formula  space group  case  method  remark  result  measured
orthorhombic PtCu  Pmmn  -  DFT (PBEsol)  -  formation energy -0.09 eV/atom  -
TlGaBiI  P63mc  -  rSCAN  doubtful  density of states within about 0.2 eV of the Fermi level 0.153 states/eV per atom  -
monoclinic BaGa₂As₂  P2₁/c  pressure: 3 GPa  HSE03  doubtful: the k-points may have missed a band edge, or a crossing of bands  calculated band gap 1.63 eV  -
VFeN2  P-4m2  -3% uniaxial strain along [100]  DFT (PBE)  -  magnetic moment 0.11 μB/atom  -
monoclinic NbGeSiO₆  P2  -  DFT (PBEsol)  without LO-TO splitting  highest zone-center phonon 1048 cm-1  -
rhombohedral MgGeN₂  R3m  (0001) biaxial strain, ε = -0.75%  DFT (PBEsol)  -  lattice constant a 3.176 Å; lattice constant c 16.24 Å; density 4.385 g/cm³; mean distance to the nearest neighbour 1.870 Å; shortest distance from Mg to its first shell of neighbours 1.984 Å; longest distance from Mg to its first shell of neighbours 2.141 Å  unstrained MgGeN2 (Pna21): density 4.41 g/cm³ (X-ray density, X-ray powder diffraction)
EuRh2As2  I4/mmm  on the lattice of EuFe2As2  PW91  -  magnetic moment 1.37 μB/atom  -
rhombohedral Ti₃HfCP₃  R3m  -4.5% [0001] uniaxial strain  DFT (PBE)  -  calculated band gap 0.00 eV  -
rhombohedral Bi₃InS₃Se₃  R3m  (001) biaxial strain, ε = +2%  PBE0  doubtful: the step to a band edge, which was taken from another method's bands, may not hold here  calculated smallest direct gap 1.418 eV  -
tetragonal Hf₄NbN₅  I4/mmm  -  RPBE  doubtful: it includes the strain energy of another functional's geometry  formation energy -1.38 eV/atom  -
rhombohedral ordered OsGe₀.₂₅Si₀.₇₅  R3  (112̄0) biaxial strain, ε = +1.5%  MACE-MPA-0 (machine-learned potential)  -  energy relative to the unstrained cell 6.122 meV/atom; mean in-plane stress, positive in tension 4.724 GPa  -
orthorhombic SnAl₂  Immm  +1.6% biaxial (010) strain at constant perpendicular cell length  DFT (PBE)  -  mean distance to the nearest neighbour 2.942 Å; shortest distance from Al to its first shell of neighbours 2.851 Å; longest distance from Al to its first shell of neighbours 3.263 Å  -
Ba2Cu3O4Cl2  I4/mmm  +2.25% shear strain between [001] and [100]  DFT (LDA)  -  density of states within about 0.4 eV of the Fermi level 0.286 states/eV per atom; energy relative to the unstrained cell 0.439 meV/atom; shear stress 0.343 GPa  -
monoclinic GeSn₂N₄  P2₁/m  +1% [001] uniaxial strain  DFT (PBEsol)  -  volume 15.2 Å³/atom  -
GaAlAsSb  R3m  +1.5% shear strain between [1-100] and [11-20]  GW (G0W0 from PBE)  doubtful: the step to a band edge, which was taken from another method's bands, may not hold here  calculated band gap 1.06 eV  -
YSc2B2N5  Immm  -  SevenNet-0 (machine-learned potential)  -  lowest optical phonon at the zone centre (negative if imaginary) -535.3 cm⁻¹  -
trigonal InGa₂NAs₂  P3m1  -  DFT (PBE)  -  density of states within about 0.2 eV of the Fermi level 0.130 states/eV per atom  -
thortveitite-type Y₂Si₂O₇  -  under uniaxial strain of +3% in the [001] direction, other dimensions fixed  DFT (r2SCAN)  -  mean distance to the nearest neighbour 1.752 Å; shortest distance from O to its first shell of neighbours 1.634 Å; longest distance from O to its first shell of neighbours 1.644 Å  -
orthorhombic MgHgSeTe  Pmm2  -  DFT (r2SCAN)  -  density 5.762 g/cm³; mean distance to the nearest neighbour 2.672 Å; lattice constant a 4.481 Å; lattice constant b 4.482 Å; lattice constant c 6.192 Å; mean distance from the Hg site to its 4 nearest neighbours 2.767 Å  -
trigonal CrTiMoN₃  P3m1  -  PET-OMat-S (machine-learned potential)  -  elastic constant C44 112.6 GPa; Poisson's ratio (Hill average) 0.341; longitudinal speed of sound in a polycrystal 7.337 km/s; transverse speed of sound in a polycrystal 3.602 km/s; elastic Debye temperature 568.8 K  -
trigonal Mg₂CdZn₃Te₆  P3m1  -  MACE-MPA-0 (machine-learned potential)  -  formation energy -0.62 eV/atom  -
Rb2SnCl6  Fm-3m  at 1 GPa  RPBE  -  calculated band gap 2.56 eV  Rb2SnCl6 (Fm-3m) at ambient pressure: optical gap 4.42 eV (powder, diffuse reflectance)
orthorhombic YReRu₂Si₂  Cmmm  -  optB88-vdW  -  density of states within about 0.2 eV of the Fermi level 0.826 states/eV per atom  -
tetragonal CrTiN₂  P4/mmm  under uniaxial strain of +3.6% in the [001] direction, other dimensions fixed  MACE-MPA-0 (machine-learned potential)  -  energy relative to the unstrained cell 12.79 meV/atom; uniaxial stress, positive in tension 11.62 GPa  -
trigonal C₇Si  P3m1  -  DFT (r2SCAN)  -  volume 6.8 Å³/atom  -
monoclinic LiScN₂Br₂  P2₁/c  -  PET-MAD-S 1.6 (machine-learned potential)  -  volume 23.6 Å³/atom  -
rhombohedral Sn₂CGe  R3m  -  PET-MAD-S 1.6 (machine-learned potential)  -  volume 21.8 Å³/atom  -
tetragonal CuZn₂AlS₄  I4̄2m  -  PET-MAD-S 1.6 (machine-learned potential)  -  elastic constant C44 45.95 GPa  -
hexagonal CaCu₅  P6/mmm  -  DFT (LDA)  -  volume 13.9 Å³/atom  -
orthorhombic TiGeSi  F222  (001) biaxial strain, ε = +1%  MACE-MPA-0 (machine-learned potential)  -  volume 15.3 Å³/atom  -
monoclinic VCo₄Ni₃Si₄  Pm  -  DFT (r2SCAN)  doubtful: it includes the strain energy of another functional's geometry  formation energy -0.35 eV/atom  -
monoclinic Ca₂WN₂  C2/m  -  SevenNet-0 (machine-learned potential)  -  volume 16.8 Å³/atom  -